PBEsol+D3(BJ) gives tetragonal In4PSb3 (space group P-4m2, tetragonal) (remark: doubtful: it includes the strain energy of another functional's geometry) a ΔH_f of 0.00 eV/atom.
LDA predicts that 4H-SiC (space group P63mc) (-2.4% biaxial strain in the (0001) plane) has an orientationally averaged effective hole mass (harmonic average) of 0.770 mₑ, an energy relative to the unstrained structure of 24.02 meV atom⁻¹ and an average in-plane stress (tensile positive) of -16.41 GPa. As measured, unstrained SiC (4H, P63mc) has a hole mass of 1 m_e (300 K).
r2SCAN gives trigonal Ta3Nb5N8 (space group P3m1, trigonal) (-1.6% isotropic strain within the (0001) plane) an average DOS within approximately ±0.4 eV of the Fermi level of 0.070 states/eV per atom, an energy relative to the unstrained structure of 14.60 meV atom⁻¹ and an average in-plane stress (tensile positive) of -13.52 GPa.
optB88-vdW predicts that TaAs (space group P-6m2) (-3% biaxial strain in the (0001) plane) (remark: without LO-TO splitting) has an ω_max(Γ) of 242 cm⁻¹. When TaAs (I41md) is measured, the highest zone-centre phonon is 261 cm⁻¹ (at room temperature, by polarised Raman scattering, on a single crystal).
HSE03 predicts that L12 Pd3Sn (space group Pm-3m) has a calculated VBM–CBM gap of 0.00 eV.
MACE-MPA-0 (machine-learned potential) predicts that monoclinic Ge13C3 (space group Cm, monoclinic) (remark: without LO-TO splitting) has an ω_max(Γ) of 497 cm⁻¹.
PBEsol predicts that pyrochlore Cd2Ta2O7 (uniaxially strained by +2% along [110]) has an energy relative to the unstrained structure of 3.303 meV atom⁻¹ and a longitudinal stress in uniaxial tension (+) or compression (−) of 4.339 GPa.
PET-OMat-S (machine-learned potential) gives Ti2CoAl (space group P4/mmm) a K_0 of 125 GPa.
PBE+D3(BJ) gives trigonal HfSn3S2Se6 (space group P3m1, trigonal) (remark: without LO-TO splitting) an ω_max(Γ) of 315 cm⁻¹.
PBE predicts that ZnCo2Ge (space group Fm-3m) has a magnetization M of 0.04 μ_B/atom.
PET-OMat-S (machine-learned potential) predicts that cubic Pb4SeS3 (space group Pm-3m, cubic) ((001) biaxial strain, ε_∥ = +2.4%, ε_⊥ = 0) has a minimum optical phonon frequency ω_min at the Γ point (imaginary modes negative) of -68.86 cm⁻¹.
PBEsol gives HfZrN2 (space group Pmma) a D_calc of 10.67 g/cm^3 and a mean nearest-neighbor separation of 2.263 Å.
LDA (VWN) gives trigonal Mo2SSe2Te (space group P3m1, trigonal) (+0.5% isotropic strain within the (0001) plane) a calculated lowest direct band-gap energy E_dir of 1.370 eV.
PBE predicts that tetragonal PtFeCo (space group I4mm, tetragonal) has a mean ρ_0 × λ over crystal directions of 8.481 10⁻¹⁶ Ω m², an ab-plane ρ × λ of 6.930 10⁻¹⁶ Ω m² and a ρ × λ parallel to the c axis of 15.36 10⁻¹⁶ Ω m².
PBEsol gives a two-dimensional (2D) nanosheet of CdS an E_vac − E_CBM of 4.47 eV.
PBE gives InBN2 (space group P-4m2) an atomic volume of 10.2 A^3/atom.
PET-OMAD-S (machine-learned potential) gives orthorhombic NbZr2TiSi8 (space group Amm2, orthorhombic) a minimum optical phonon frequency ω_min at the Γ point (imaginary modes negative) of 154.3 cm⁻¹.
PBEsol predicts that cubic TiCo (space group Pm-3m, cubic) ((001) biaxial strain, ε_∥ = +1.5%, ε_⊥ = 0) has a mean nearest-neighbor separation of 2.569 Å, a d_min(Co–first shell) of 2.569 Å and a maximum first-shell bond length around cobalt of 2.569 Å.
LDA predicts that a two-dimensional (2D) nanosheet of SnSb2Te4 has an E_vac − E_CBM of 4.44 eV.
PBE gives trigonal Co3Ag2Cu (space group P3m1, trigonal) (+0.8% isotropic strain within the (0001) plane) an out-of-plane strain normal to (0001) of -0.628 %.
LAK gives D022 NbPd3 (space group I4/mmm) an atomic volume of 16.4 A^3/atom. Experimentally, NbPd3 (I4/mmm) has a volume of 15.01 Å³/atom (diffraction).
HSEsol predicts that a sheet of Pb3GeSSe2Te (+0.75% uniaxial strain along a shortest lattice vector) (remark: doubtful) has an E_vac − E_CBM of 3.54 eV.
PBEsol predicts that SnSi7 (space group Amm2) (+2% biaxial strain in the (001) plane, other dimensions held) (remark: doubtful: differences from other cells or methods may come from unequal k-meshes, smearings or other settings) has a minimum optical phonon frequency ω_min at the Γ point (imaginary modes negative) of 60.26 cm⁻¹.
LDA+U gives cubic LiBaLuTeO6 (space group F-43m, cubic) an atomic volume of 11.6 A^3/atom.